First-principles data

As measured, ScN (Fm-3m) has an electronic permittivity of 8.3 (film, spectroscopic ellipsometry) and a refractive index of 2.46. According to PBE, zinc-blende scandium mononitride has a mean electronic relative permittivity of 6.647, a long-wavelength refractive index (mean over directions) of 2.578 and a birefringence (extraordinary less ordinary index) of 0.000.

According to MACE-MPA-0 (machine-learned potential), IrCo₂Mn₃Ge₆ [Cmmm] has a formation energy of -0.18 eV/atom.

At the PBEsol level, a (100) slab of ordered Cd₀.₂Zn₀.₈S₀.₂Se₀.₈ [Imm2] (t_film = 8.0 Å) shows an ionization energy of 5.78 eV.

At the PBEsol level, a neutral As vacancy (site 2 of 5) in ordered In₀.₂Ga₀.₈As₀.₅Sb₀.₅ [P1] (supercell of 40 atoms) shows a mean outward shift of the defect site's first shell of neighbours of -0.212 Å and a largest shift of a host atom of 0.792 Å.

At the PBEsol level, a neutral Ge vacancy (site 7 of 7) in ordered Sn₀.₂Si₀.₁Ge₀.₇ [Cm] (supercell of 30 atoms) shows a density of states within about 0.4 eV of the Fermi level of 0.252 states/eV per atom.

According to r2SCAN, Mg3ZnS4 [P-6m2] has a theoretical widest gap near the Fermi level of 2.218 eV and a theoretical gap between filled and empty levels of 2.218 eV.

At the LDA level, a sheet of 2H-TaS2 [P63/mmc] (1 layer) (remark: doubtful: it includes the strain energy of another functional's geometry) shows a formation energy of -1.17 eV/atom.

At the HSE06@PBE level, a neutral Al-on-In antisite (site 1 of 2) in In2Ga3AlAs6 [Pm] (24-atom cell) shows a theoretical widest gap near the Fermi level of 1.058 eV and a theoretical gap between filled and empty levels of 1.058 eV.

According to rev-vdW-DF2, neutral antisite Hf on the Pt sublattice in PtHfSe₄ [P3̄m1] (supercell of 24 atoms) has a density of states within about 0.4 eV of the Fermi level of 0.141 states/eV per atom.

According to PBE, ordered AlP₀.₅As₀.₂₅Sb₀.₂₅ [P1] has a lattice constant a of 4.058 Å, a lattice constant b of 7.026 Å and a lattice constant c of 7.037 Å.

At the PET-MAD-S 1.6 (machine-learned potential) level, MoTiZr₂Si₄ [Pm] shows a volume of 15.9 Å³/atom.

According to PET-MAD-S 1.6 (machine-learned potential), ZnThLa [Ima2] (remark: doubtful: it relaxed to a cell whose proportions differ from the given one's by over 8%) has a formation energy of -0.20 eV/atom.

At the PBEsol level, Ga₃PAsSb [Cm] shows a shortest distance between two atoms of 2.358 Å.

At the PBE level, the (11-20) surface of RuIr [R-3m] (8.0 Å film) shows a theoretical band gap of 0.00 eV.

At the r2SCAN+D3(BJ) level, a (112̄0) slab of lithium arsenide [P6/mmm] (t_film = 6.8 Å) shows an electron affinity of 3.14 eV.

According to r2SCAN0, InScYN₃ [Imm2] has a theoretical widest gap near the Fermi level of 3.313 eV and a theoretical gap between filled and empty levels of 3.313 eV.

At the PBEsol level, TeSe₂ [P1] shows a density of 6.088 g/cm³, a mean distance to the nearest neighbour of 2.560 Å, a mean distance from Te to its 2 nearest neighbours of 2.672 Å and a mean distance from Se to its 2 nearest neighbours of 2.588 Å.

According to PBE+D4, a (100) slab of sodium aurate [C2/m] (t_film = 6.0 Å) has an ionization energy of 5.72 eV.

According to PBEsol, Co₂MoTiSi₂ [Pmc2₁] (remark: doubtful) has a shear modulus (Hill average) of 125.6 GPa, a Young's modulus (Hill average) of 319.0 GPa, a Poisson's ratio (Hill average) of 0.270, a longitudinal speed of sound in a polycrystal of 7.493 km/s, a transverse speed of sound in a polycrystal of 4.204 km/s and an elastic Debye temperature of 602.1 K.

According to r2SCAN, an As dopant on a S site (site 5 of 7) in ordered W₀.₅Mo₀.₅S₁.₇₅Te₀.₂₅ [P3m1] (1/21 substitution) (remark: doubtful: it includes the strain energy of another functional's geometry) has a substitution energy of 2.02 eV.

At the PBEsol level, AlSc₂N₃ [C2/m] shows a lattice constant a of 15.94 Å, a lattice constant b of 3.071 Å and a lattice constant c of 5.348 Å.

According to PBE, a neutral Ge vacancy in Si₂GeO₆ [C2] (36-atom cell, chemical potentials of the pure elements) (remark: doubtful: it includes the strain energy of another functional's geometry) has a formation energy of 12.21 eV.

At the revTPSS level, ordered Mg₀.₅Zn₀.₅GeTe₃ [Pm] (remark: doubtful: it includes the strain energy of another functional's geometry) shows an energy of mixing from MgGeTe3 and ZnGeTe3 in the Pm structure of 0.624 meV/atom.

At the rSCAN level, a (10-10) film of Nb2C (about 8 Å thick) shows a density of states within about 0.2 eV of the Fermi level of 0.765 states/eV per atom.